Q: What does r2SCAN meta-GGA give for TiGaSi (space group Cmcm) (+1.6% uniaxial strain along [010])?
A: The density of states within about 0.2 eV of the Fermi level is 0.493 states/eV per atom, the energy relative to the unstrained cell is 1.789 meV/atom and the uniaxial stress, positive in tension is 2.361 GPa.

Experiment gives CuMnAs (tetragonal Cu2Sb type, P4/nmm) an ordered moment of 3.6 μB (film, for Mn, 300 K, neutron diffraction).
Q: What does BLYP give for tetragonal CuMnAs (space group P4/nmm) (-2% biaxial strain in the (001) plane) (remark: not the ground state)?
A: The density of states within about 0.2 eV of the Fermi level is 0.662 states/eV per atom, the spin polarisation near the Fermi level is -14.85 % and the largest spin moment on one atom is 2.475 μB.

Q: What does r²SCAN-L give for rhombohedral Sc2SnSe (space group R-3m) (remark: doubtful: it relaxed to a cell whose proportions differ from the given one's by over 8%)?
A: The density of states within about 0.2 eV of the Fermi level is 0.384 states/eV per atom and the mean Fermi velocity is 4.130 10⁵ m/s.

Q: What does DFT (PBEsol) give for orthorhombic Si2CGe (space group Fmm2) (-2.4% uniaxial strain along [001])?
A: The density of states within about 0.2 eV of the Fermi level is 0.058 states/eV per atom, the energy relative to the unstrained cell is 4.667 meV/atom and the uniaxial stress, positive in tension is -3.778 GPa.

Task: estimate the HSE06 hybrid DFT result for TiCuGe (space group P-62m) (on the lattice of TiPdGe).
Answer: density of states within about 0.2 eV of the Fermi level 0.653 states/eV per atom

Q: What does HSE06 hybrid DFT give for Ta2O3 (space group C2/c)?
A: The density of states within about 0.2 eV of the Fermi level is 0.125 states/eV per atom.

Q: What does rMS-RPBEl give for tetragonal BaRuAs (space group P4/nmm)?
A: The density of states within about 0.2 eV of the Fermi level is 0.650 states/eV per atom.

Task: estimate the DFT (PBEsol) result for orthorhombic Au2AgBi3In2 (space group C222).
Answer: density of states within about 0.2 eV of the Fermi level 0.381 states/eV per atom

Q: What does DFT-LDA give for Ba2Sc2P2C (space group I4/mmm)?
A: The density of states within about 0.2 eV of the Fermi level is 0.086 states/eV per atom.

Q: What does r2SCAN meta-GGA give for tetragonal Ga4AlN4As (space group I-4m2)?
A: The density of states within about 0.2 eV of the Fermi level is 0.071 states/eV per atom.

Task: estimate the AM05 result for tetragonal BaRhSnGe2 (space group I4mm).
Answer: density of states within about 0.2 eV of the Fermi level 0.350 states/eV per atom

Q: What does r2SCAN meta-GGA give for orthorhombic Sn5Ge4Si (space group Imm2) (+0.75% shear strain between [001] and [100])?
A: The density of states within about 0.2 eV of the Fermi level is 0.047 states/eV per atom, the energy relative to the unstrained cell is 0.206 meV/atom and the shear stress is 0.309 GPa.

Q: What does DFT-LDA give for trigonal AuPt2 (space group P-3m1) (on the lattice of IrPt2)?
A: The density of states within about 0.2 eV of the Fermi level is 1.125 states/eV per atom and the mean Fermi velocity is 4.386 10⁵ m/s.

Task: estimate the DFT (PBEsol) result for cubic Rh2Sb (space group Fm-3m).
Answer: density of states within about 0.2 eV of the Fermi level 0.406 states/eV per atom, mean Fermi velocity 7.243 10⁵ m/s, shear modulus (Hill average) 57.10 GPa, Young's modulus (Hill average) 155.1 GPa, elastic constant C11 268.2 GPa and elastic constant C12 139.2 GPa

Q: What does mBEEF give for trigonal InGa3PSb3 (space group P3m1) (-1% uniaxial strain along [1-100])?
A: The density of states within about 0.2 eV of the Fermi level is 0.066 states/eV per atom.

Task: estimate the HISS result for Ba2Y2LiAg3 (space group I4mm) (-1% uniaxial strain along [001]).
Answer: density of states within about 0.2 eV of the Fermi level 0.752 states/eV per atom, energy relative to the unstrained cell 0.413 meV/atom and uniaxial stress, positive in tension -0.534 GPa

Task: estimate the DFT-LDA result for tetragonal diantimony tritelluride (space group I4_1md).
Answer: density of states within about 0.2 eV of the Fermi level 0.208 states/eV per atom

Q: What does WC give for cubic AgZrRuRh (space group F-43m)?
A: The density of states within about 0.2 eV of the Fermi level is 1.139 states/eV per atom and the mean Fermi velocity is 2.481 10⁵ m/s.

Task: estimate the LAK result for tetragonal Ta5Pd2 (space group I4/mmm) (+1.6% biaxial strain in the (001) plane).
Answer: density of states within about 0.2 eV of the Fermi level 0.832 states/eV per atom

Task: estimate the rev-vdW-DF2 result for tetragonal CaAuSi3 (space group I4mm).
Answer: density of states within about 0.2 eV of the Fermi level 0.269 states/eV per atom

Q: What does GAM give for orthorhombic Ag4Al (space group Immm) (at 15 GPa)?
A: The density of states within about 0.2 eV of the Fermi level is 0.237 states/eV per atom.

Task: estimate the DFT-LDA result for tetragonal Fe3InAl2 (space group P4/mmm) (remark: doubtful: it relaxed to a cell whose proportions differ from the given one's by over 8%).
Answer: density of states within about 0.2 eV of the Fermi level 1.172 states/eV per atom, spin polarisation near the Fermi level -63.74 % and largest spin moment on one atom 0.734 μB

Q: What does r²SCAN+SOC give for orthorhombic Ti5Ge (space group Cmmm) (on the lattice of Ti5Sn)?
A: The density of states within about 0.2 eV of the Fermi level is 1.104 states/eV per atom.

Q: What does vdW-DF3-opt1 give for hexagonal MoWN2 (space group P-6m2) (on the lattice of ZrWN2)?
A: The density of states within about 0.2 eV of the Fermi level is 0.795 states/eV per atom and the mean Fermi velocity is 4.097 10⁵ m/s.

Task: estimate the HSE06 hybrid DFT result for TiMoP (space group Pmmn).
Answer: density of states within about 0.2 eV of the Fermi level 0.498 states/eV per atom

Q: What does DFT-LDA give for tetragonal SrMgPd6 (space group P4/mmm)?
A: The density of states within about 0.2 eV of the Fermi level is 0.914 states/eV per atom.

Task: estimate the r2SCAN meta-GGA result for Sn3Si7 (space group I-4m2) (-1.5% biaxial strain in the (001) plane, other dimensions held).
Answer: density of states within about 0.2 eV of the Fermi level 0.118 states/eV per atom, energy relative to the unstrained cell 6.102 meV/atom and mean in-plane stress, positive in tension -2.794 GPa

Q: What does r2SCAN meta-GGA give for tetragonal MnCo5P (space group P4/mmm)?
A: The density of states within about 0.2 eV of the Fermi level is 1.057 states/eV per atom, the spin polarisation near the Fermi level is -48.98 % and the largest spin moment on one atom is 3.400 μB.

Q: What does DFT-LDA give for TaAl3 (space group Pm-3m)?
A: The density of states within about 0.2 eV of the Fermi level is 0.526 states/eV per atom and the mean Fermi velocity is 5.806 10⁵ m/s.

Q: What does optB88-vdW give for hexagonal GeHgSeTe (space group P-6m2)?
A: The density of states within about 0.2 eV of the Fermi level is 0.067 states/eV per atom.

Q: What does DFT-LDA give for La2CoRh2Ni (space group C2/m) (+0.8% uniaxial strain along [010])?
A: The density of states within about 0.2 eV of the Fermi level is 0.814 states/eV per atom.

Task: estimate the DFT (PBEsol) result for tetragonal HfRhPtAl (space group I-4m2).
Answer: density of states within about 0.2 eV of the Fermi level 0.198 states/eV per atom, mean Fermi velocity 3.931 10⁵ m/s, shear modulus (Hill average) 61.96 GPa, Young's modulus (Hill average) 168.9 GPa, elastic constant C11 235.2 GPa and elastic constant C12 192.7 GPa